trigonal Si4Ge3Sn (No. 156) | DFT-r2SCAN | unit cell dimension a: 3.987 Å | unit cell dimension c: 13.18 Å
InGaNAs (P3m1), Ge substituting for N, under +2.4% of biaxial strain in the (0001) plane (on the ordered crystal's own axes), 1 in 9 | DFT-PBEsol | unit cell dimension a: 3.692 Å | unit cell dimension c: 6.595 Å | average distance from the dopant site to its 4 nearest neighbors: 2.535 Å | per-atom volume change ΔV/V0: 1.633 %
rhombohedral MgB2TiO6 (No. 148), copper at the magnesium position, 25% Cu doping | DFT-PBEsol | unit cell dimension a: 4.653 Å | unit cell dimension c: 14.48 Å | average distance from the dopant site to its 6 nearest neighbors: 2.107 Å | per-atom volume change ΔV/V0: -0.425 %
Hg3Zn4Se2Te5 (Cm) | DFT-PBEsol | unit cell dimension a: 7.516 Å | lattice constant b: 4.339 Å | unit cell dimension c: 25.08 Å
orthorhombic BeBr2 (No. 72) | PBE+D3(BJ) | unit cell dimension a: 5.516 Å | lattice constant b: 10.44 Å | unit cell dimension c: 5.516 Å [experiment: a = 5.569, b = 10.405, c = 5.543 Å (diffraction, on the paper's own axes)]
monoclinic ZrSnS2Se2 (No. 10), biaxially strained by +3% in the ordered crystal's own (100) plane | PBE+D3(BJ) | unit cell dimension a: 5.754 Å | lattice constant b: 3.808 Å | unit cell dimension c: 6.676 Å
monoclinic TaSn3Se8 (No. 10) | PBE+D3(BJ) | unit cell dimension a: 5.989 Å | lattice constant b: 3.721 Å | unit cell dimension c: 13.49 Å | density ρ: 6.457 g/cc | mean nearest-neighbor separation: 2.661 Å | lattice angle β of the conventional cell: 90.57 °
Ge4SnSiN8 (R3m) | DFT-PBE | unit cell dimension a: 5.907 Å | unit cell dimension c: 14.59 Å